1. rocksalt CaSe (space group Fm-3m): DFT-PBE (remark: without LO-TO splitting) top optical phonon 170 cm⁻¹ [lab value: highest zone-centre phonon 168 cm⁻¹ (single crystal, infrared reflection)]
2. beta-PtTi: DFT-r2SCAN (remark: without LO-TO splitting) top optical phonon 143 cm⁻¹
3. PtS4Sn (space group P2/m), under 2 GPa: PET-OMat-S+D3(BJ) (machine-learned potential) (remark: without LO-TO splitting) top optical phonon 343 cm⁻¹
4. Cs2ClBr (space group P4mm): PET-OMAD-S (machine-learned potential) (remark: without LO-TO splitting) top optical phonon 140 cm⁻¹